First-principles data

According to SevenNet-0 (machine-learned potential), AlGa2P2As [P3m1, trigonal] has a V/N of 22 A^3/atom.
At the DFT (PBE) level, a film, in (11-20) orientation, of strontium digermanide (about 8 Å thick, with calcium in place of the outermost strontium) shows a density of states within about 0.2 eV of the Fermi energy of 0.390 states/eV per atom.
According to PET-MAD-S 1.6 (machine-learned potential), Zr4SiN3 [P2/m, monoclinic] has a V/N of 14 A^3/atom.
According to DFT (PBE), Mg substituting for Sb in GeSb2Te4 [R-3m] (1 in 8) has a density of states within about 0.4 eV of the Fermi energy of 0.379 states/eV per atom.
According to WC, lead replacing barium (Pb_Ba) in W2Ba3O9 [R-3c, rhombohedral] (on 1 of 6 sublattice sites) (remark: doubtful: it includes the strain energy of another functional's geometry) has a substitution energy of 4.5 eV.
At the rigid-ion Morse (force field) level, calcium zirconium trioxide [P3m1, trigonal] shows a lowest optical phonon frequency at Γ (imaginary shown as negative) of 174.7 cm⁻¹.
According to PBE+D3(BJ), P substituting for Se (next to 3 Mo) in TaMoSe4 [P-6m2] (1 in 16) (remark: doubtful) has a density of states within about 0.4 eV of the Fermi energy of 0.466 states/eV per atom.
According to PW91, the (110) surface of AgSe [F-43m, cubic] (film thickness 19.0 Å) (remark: doubtful: it includes the strain energy of another functional's geometry) has a surface formation energy of 0.2 J/m².
According to EAM (force field), Au2Ag [Immm, orthorhombic] has a V/N of 17 A^3/atom.
At the hybrid DFT (HSE06) level, wurtzite indium monophosphide [P63mc, hexagonal] shows a calculated largest eigenvalue gap in the neighborhood of the Fermi level of 1.674 eV and a calculated energy gap between occupied and unoccupied states of 1.674 eV. As measured, InP (P63mc) has a band gap of 1.42 eV (nanostructure, 300 K, photoluminescence).
According to DFT (PBEsol), manganese tungsten oxide [P2/c, monoclinic] has a unit cell dimension a of 4.733 angstrom, a b-axis length of 5.713 angstrom and a c of 4.982 angstrom. In the lab, it shows a = 4.83, b = 5.76, c = 4.994 Å (X-ray diffraction, on the paper's own axes).
According to DFT (PBE), TlNa3Te3 [Pm-3m, cubic] has a ρ_calc of 4.333 g/cm3, a mean nearest-neighbour distance of 3.156 angstrom, a unit cell dimension a of 6.312 angstrom and a mean Na–neighbor distance (4 nearest neighbors) of 3.156 angstrom.